In experiments on VSi2 (P6222), the work function is 3.2 eV (298 K). rev-vdW-DF2 gives a (10-12) slab of hexagonal VSi2 (vanadium disilicide) in P6222, no. 180 (outer planes as cut: Si/VSi/V/VSi at depths of 0.0/0.4/0.8/1.2 Å) (remark: not checked against measurements) a work function Φ of 4.51 eV.
Measurements on Cu (Fm-3m) find a work function of 4.65 eV (clean metal electrode). LDA on rescaled PBEsol geometries gives a (221) slab of cubic Cu (copper) in Fm-3m, no. 225 (unreconstructed (111) vicinal) (remark: not checked against measurements) a work function Φ of 4.90 eV.
RPBE on r2SCAN+rVV10 geometries gives bare Ru(0001) a work function Φ of 4.87 eV.
optB88-vdW//rev-vdW-DF2 predicts that a (110) slab of orthorhombic Rh2Si in Pnma, no. 62 (outer planes as cut: Rh/Rh/Si/Si at depths of 0.0/0.4/0.6/0.8 Å, axes: 5.5 × 3.9 × 7.4 Å) (remark: not checked against measurements) has a work function Φ of 4.91 eV.
Measurements on WSi2 (I4/mmm) find a work function of 4.7 eV (300 K). r2SCAN+rVV10//rev-vdW-DF2 gives the (101) surface of WSi2 in I4/mmm (outer planes as cut: Si/Si/W/Si at depths of 0.0/1.0/2.0/3.0 Å, axes: 3.2 × 3.2 × 7.9 Å) (remark: not checked against measurements) a work function Φ of 5.79 eV.
DFT-PBEsol predicts that Ir(111) with 1/4 ML of substitutional Zr in the topmost layer (remark: the added element's arrangement is assumed) has a work function Φ of 4.76 eV.
RPBE//rev-vdW-DF2 predicts that a (211) slab of cubic Mo3Si (trimolybdenum silicide) in Pm-3n, no. 223 (outer planes as cut: Mo2Si2/Mo2/Mo2/Mo2Si2 at depths of 0.0/0.5/1.5/2.0 Å) (remark: not checked against measurements) has a work function Φ of 3.90 eV.
r2SCAN+rVV10//rev-vdW-DF2 gives a (001) slab of tetragonal NbAl3 (niobium trialuminide) in I4/mmm, no. 139 (outer planes as cut: Al2/AlNb/Al2/AlNb at depths of 0.0/2.2/4.3/6.5 Å, axes: 3.8 × 3.8 × 8.6 Å) (remark: not checked against measurements) a work function Φ of 4.33 eV.
DFT-PBEsol predicts that W(110) with 1/4 ML of substitutional In in the topmost layer (remark: the added element's arrangement is assumed) has a work function Φ of 4.68 eV.
Experimentally, Rh (Fm-3m) has a work function of 4.7 eV. RPBE on rescaled PBEsol geometries gives a (301) slab of cubic Rh (rhodium) in Fm-3m, no. 225 (unreconstructed (100) vicinal) (remark: not checked against measurements) a work function Φ of 4.53 eV.
As measured, Al (Fm-3m) has a work function of 4.25 eV. LDA on rescaled PBEsol geometries predicts that a (331) slab of cubic Al (aluminum) in Fm-3m, no. 225 (unreconstructed (111) vicinal) (remark: not checked against measurements) has a work function Φ of 4.18 eV.
Measurements on TiN (Fm-3m) find a work function of 4.5 eV. r2SCAN+rVV10 on rescaled PBEsol geometries predicts that a (153) slab of cubic TiN (titanium nitride) in Fm-3m, no. 225 (unreconstructed, vicinal to N-ended (111), lowest-energy edge termination in PBEsol at midway chemical potentials, whose least coordinated atom is N with 3 neighbours, with 1 fewer N atom per period than the crystal and its terraces would have) (remark: not checked against measurements) has a work function Φ of 3.81 eV.
RPBE on rescaled PBEsol geometries gives a (153) slab of CoSi2 (cobalt disilicide) (CaF2 type, unreconstructed, vicinal of (111), intact Si-Co-Si terrace layer, lowest-energy edge (PBEsol, midpoint μ), min. CN = 5 at Si, ΔN_Si = +1 per period vs. bulk + terraces) (remark: not checked against measurements) a work function Φ of 4.76 eV.
rev-vdW-DF2 predicts that a (210) slab of cubic AlPd in P213, no. 198 (outer planes as cut: AlPd/AlPd/Pd/Al at depths of 0.0/1.5/1.7/1.8 Å) (remark: not checked against measurements) has a work function Φ of 4.42 eV.
optB88-vdW//rev-vdW-DF2 gives a (10-12) slab of hexagonal Al5W in P6322, no. 182 (outer planes as cut: AlW/Al2/AlW/Al2 at depths of 0.0/0.5/1.0/1.5 Å) (remark: not checked against measurements) a work function Φ of 4.44 eV.
r2SCAN+rVV10//rev-vdW-DF2 gives a (110) slab of cubic Al3Sc (scandium trialuminide) in Pm-3m, no. 221 (outer planes as cut: Al2/AlSc/Al2/AlSc at depths of 0.0/1.4/2.9/4.3 Å) (remark: not checked against measurements) a work function Φ of 4.15 eV.
optB88-vdW//rev-vdW-DF2 predicts that the (110) surface of Mo3Al in Pm-3n (outer planes as cut: Al2/Mo2/Mo2/Mo2 at depths of 0.0/0.9/1.8/2.6 Å) (remark: not checked against measurements) has a work function Φ of 4.38 eV.
rev-vdW-DF2 gives a (110) slab of cubic RhAl (rhodium aluminide) in Pm-3m, no. 221 (remark: not checked against measurements) a work function Φ of 5.04 eV.
optB88-vdW//rev-vdW-DF2 predicts that a (111) slab of orthorhombic HfSi (hafnium monosilicide) in Pnma, no. 62 (outer planes as cut: Si/Hf/Si/Hf at depths of 0.0/0.7/0.8/1.1 Å, axes: 6.9 × 3.8 × 5.2 Å) (remark: not checked against measurements) has a work function Φ of 4.43 eV.
r2SCAN+rVV10 gives Ta_ML/Mo(110) (pseudomorphic) (remark: the added element's arrangement is assumed) a work function Φ of 4.97 eV.
Measurements on Ti (hcp, P63/mmc) find a work function of 4.33 eV. LDA on rescaled PBEsol geometries predicts that the (01-14) surface of Ti in P63/mmc (unreconstructed, vicinal to (0001)) (remark: not checked against measurements) has a work function Φ of 3.91 eV.
Experimentally, IrSi (Pnma) has a work function of 5.08 eV (photoemission in UHV). optB88-vdW//rev-vdW-DF2 gives the (101) surface of IrSi in Pnma (outer planes as cut: Si/Si/Si/Si at depths of 0.0/0.5/1.5/2.1 Å, axes: 5.6 × 3.3 × 6.3 Å) (remark: not checked against measurements; the surface reconstructs far from this termination) a work function Φ of 4.80 eV.
Experimentally, ZrSi2 (Cmcm) has a work function of 3.9 eV. optB88-vdW//rev-vdW-DF2 gives the (130) surface of ZrSi2 in Cmcm (outer planes as cut: Si/Zr/Si/Si at depths of 0.0/0.2/0.3/1.2 Å, axes: 3.7 × 14.8 × 3.7 Å) (remark: not checked against measurements) a work function Φ of 4.42 eV.
r2SCAN+rVV10//rev-vdW-DF2 gives a (201) slab of monoclinic AlCu in C2/m, no. 12 (outer planes as cut: Al/Al/AlCu/Cu3 at depths of 0.0/0.7/0.8/1.5 Å, axes: 12.1 × 4.1 × 6.9 Å) (remark: not checked against measurements) a work function Φ of 4.54 eV.
r2SCAN+rVV10 on rescaled PBEsol geometries predicts that the (110) surface of NiSi2 (fluorite structure, unreconstructed, terrace ending in a whole Si-Ni-Si layer, vicinal to (111), lowest-energy edge termination in PBEsol at midway chemical potentials, whose least coordinated atom is Ni with 6 neighbours, stoichiometric) (remark: not checked against measurements) has a work function Φ of 4.67 eV.
In experiments on Ni2Si (Pnma), the work function is 4.9 eV. optB88-vdW//rev-vdW-DF2 gives a (111) slab of orthorhombic Ni2Si (dinickel silicide) in Pnma, no. 62 (outer planes as cut: Si/Ni/Ni/Ni at depths of 0.0/0.6/0.7/0.9 Å, axes: 5.0 × 3.7 × 7.0 Å) (remark: not checked against measurements) a work function Φ of 5.08 eV.
In the lab, MoSi2 (I4/mmm) shows a work function of 4.5 eV. optB88-vdW//rev-vdW-DF2 predicts that a (213) slab of tetragonal MoSi2 (molybdenum disilicide) in I4/mmm, no. 139 (axes: 3.2 × 3.2 × 7.9 Å) (remark: not checked against measurements) has a work function Φ of 4.43 eV.
Experiment gives NiAl (CsCl structure (B2), Pm-3m) a work function of 4.81 eV ((110) face, photoemission low-energy cutoff). LDA on rescaled PBEsol geometries gives a (501) slab of cubic NiAl (nickel monoaluminide) in Pm-3m, no. 221 (unreconstructed, vicinal to Al-terminated (100), second most stable step-edge termination (PBEsol, mid-range chemical potentials), lowest-coordinated atom 6-fold Al, excess of 0.5 Al atoms per period relative to bulk plus terraces) (remark: not checked against measurements) a work function Φ of 4.22 eV.
Measurements on Pt2Si (I4/mmm) find a work function of 5.6 eV. r2SCAN+rVV10//rev-vdW-DF2 gives a (001) slab of tetragonal Pt2Si (diplatinum silicide) in I4/mmm, no. 139 (outer planes as cut: Si/Pt2/Si/Pt2 at depths of 0.0/1.5/3.0/4.5 Å, axes: 4.0 × 4.0 × 6.0 Å) (remark: not checked against measurements) a work function Φ of 5.03 eV.
In experiments on Ta (bcc, Im-3m), the work function is 4.15 eV (polycrystal). LDA on rescaled PBEsol geometries gives a (320) slab of cubic Ta (tantalum) in Im-3m, no. 229 (unreconstructed (110) vicinal) (remark: not checked against measurements) a work function Φ of 4.57 eV.
r2SCAN+rVV10 predicts that the (100) surface of nickel has a work function Φ of 5.06 eV.